Simulation summary

formula & space group & case & measured & method & remark & result \\
\hline
MgSbSeSI & C2/m & - & - & r²SCAN & - & average distance d$_{avg}$ from Se to the 4 nearest atoms 2.853 Å; average distance d$_{avg}$ from S to the 4 nearest atoms 2.641 Å \\
SrPdBr$_6$ & R-3m & - & - & SCAN & - & calculated minimum direct band gap 0.586 eV \\
SnGeSi$_2$O$_8$ & P2/m & - & - & PET-OMAD-S+D3(BJ) (machine-learned potential) & - & cell volume per atom 9.1 Å3/atom \\
TiW$_6$ & R-3m & - & - & HSE & - & elastic tensor component C$_{33}$ 412.2 GPa; elastic tensor component C$_{44}$ 137.2 GPa; polycrystalline Poisson's ratio ν (Hill average) 0.314; longitudinal acoustic velocity (polycrystalline average) 5.142 km s⁻¹; shear sound speed (polycrystalline) 2.677 km s⁻¹; elastic-constant Debye temperature T$_D$ 355.8 K \\
Mn$_3$ZnS$_2$Te$_2$ & Pm & +3.6% shear deformation between [001] and [010] & - & GGA-PBEsol & - & net magnetization 0.00 μB/atom \\
TaPt$_3$ & Pm-3m & - & - & GGA-PBEsol & - & B$_0$ 290 GPa \\
Nb$_4$GaSi & I422 & with the lattice vectors of Zr$_4$GaSi & - & r²SCAN & without LO-TO splitting & maximum zone-center phonon frequency (no LO-TO splitting) 283 cm-1 \\
ordered Ba$_{0.5}$Sr$_{0.25}$Ca$_{0.25}$ & Cmm2 & - & - & r2SCAN+SOC & - & lowest Γ-point phonon frequency excluding acoustic modes (imaginary reported as negative) 28.00 cm-1 \\
AuTlI$_3$Br & Cc & - & - & r2SCAN+rVV10 & - & formation energy per atom -0.58 eV/atom \\
AgAlC$_4$P$_2$N$_2$ & Cmm2 & - & - & GGA-PBEsol & - & cell volume per atom 27.1 Å3/atom \\
In$_3$GaPAs$_3$ & R3m & - & - & GGA-PBEsol & without LO-TO splitting & maximum zone-center phonon frequency (no LO-TO splitting) 311 cm-1 \\
Rh$_2$Zn$_4$GeSi & P-6m2 & - & - & r2SCAN+D3(BJ) & - & density of states within about 0.2 eV of the Fermi energy 0.183 states/eV per atom \\
YScInN$_3$ & I4mm & biaxially strained by +0.8% in the (001) plane & - & r²SCAN & - & calculated energy gap 1.09 eV \\
CaSnTi$_2$O$_6$ & Amm2 & - & - & DFT-LDA & - & electron band mass 1.14 mₑ \\
CdGaAsSe & R3m & - & - & r²SCAN & doubtful & total (electronic + ionic) dielectric constant 12.7 \\
Y$_2$RuAl & P4/mmm & - & - & GGA-PBEsol & - & mean ρ$_0$ × λ over crystal directions 14.31 10⁻¹⁶ Ω m²; basal-plane resistivity scaling figure of merit (ρ$_{0λ}$) 15.14 10⁻¹⁶ Ω m²; c-axis resistivity scaling figure of merit (ρ$_{0λ}$) 12.91 10⁻¹⁶ Ω m²; polycrystalline Poisson's ratio ν (Hill average) 0.291; longitudinal acoustic velocity (polycrystalline average) 4.884 km s⁻¹; shear sound speed (polycrystalline) 2.654 km s⁻¹ \\
ZnPt$_2$In & Cmcm & - & - & HSE & - & calculated energy gap 0.00 eV \\
La2Rh & R-3m & - & - & r²SCAN & - & density of states within about 0.2 eV of the Fermi energy 1.048 states/eV per atom; mean Fermi velocity ⟨v$_F$⟩ 3.514 10⁵ m/s \\
TiSe$_2$ & P2$_1$/c & - & - & SevenNet-0+D3(BJ) (machine-learned potential) & doubtful: it relaxed to a cell whose proportions differ from the given one's by over 8% & highest Γ-point phonon frequency of the simulation cell 255.9 cm-1 \\
BiSbTe2Cl2 & Pm & - & - & optB88-vdW & without LO-TO splitting & maximum zone-center phonon frequency (no LO-TO splitting) 176 cm-1 \\
Cs2SnCl2I2 & I4/mmm & +0.8% biaxial strain in the (100) plane & - & HSE & without LO-TO splitting & maximum zone-center phonon frequency (no LO-TO splitting) 112 cm-1 \\
Nb$_2$Ta & C2/m & +1.5% axial strain along [100] at fixed cross-section & - & r2SCAN+SOC & - & density of states within about 0.2 eV of the Fermi energy 1.415 states/eV per atom; mean Fermi velocity ⟨v$_F$⟩ 4.604 10⁵ m/s; strain energy 3.106 meV atom⁻¹; uniaxial tensile stress (negative in compression) 3.553 GPa \\
BaLaAu$_2$As$_2$ & P-3m1 & - & - & HSE & doubtful: it includes the strain energy of another functional's geometry & formation energy per atom -1.07 eV/atom \\
Lu2IClBr4 & P1 & on the lattice of In2IClBr4 & - & PET-OMat-S+D3(BJ) (machine-learned potential) & - & lowest Γ-point phonon frequency excluding acoustic modes (imaginary reported as negative) 43.60 cm-1 \\
MgPbSSe & C2/m & - & - & r²SCAN & - & cell volume per atom 23.4 Å3/atom \\
CaCoRuGe$_2$ & I-4m2 & - & - & r2SCAN+rVV10 & - & formation energy per atom -0.48 eV/atom \\
Sr2TiPbO6 & C2/m & - & - & GGA-PBEsol & without LO-TO splitting & maximum zone-center phonon frequency (no LO-TO splitting) 720 cm-1 \\
NaSbS$_2$ & C2/c & - & a = 8.232, b = 8.252, c = 6.836 Å (on the paper's own axes); NaSbS2 (β, NaCl type, high-temperature modification, Fm-3m): density = 3.54 g/cm³ (directly measured, not X-ray density) & GGA-PBEsol & - & theoretical density 3.776 g cm⁻³; mean nearest-neighbour distance 2.576 Å; cell parameter a 8.030 Å; b 8.065 Å; cell parameter along the c axis 6.809 Å; lattice angle β of the conventional cell 123.6 ° \\
LaAuGa$_3$ & I4mm & - & - & AM05 & - & density of states within about 0.2 eV of the Fermi energy 0.275 states/eV per atom \\
TaAs$_2$ & P6$_2$22 & - & - & GGA-PBEsol & - & formation energy per atom -0.18 eV/atom \\
Au$_2$Cu$_3$ & I4/mmm & - & - & HSE & - & cell volume per atom 14.2 Å3/atom \\
MgScNO & P4/mmm & P = 10 GPa & - & r²SCAN & without LO-TO splitting & maximum zone-center phonon frequency (no LO-TO splitting) 589 cm-1 \\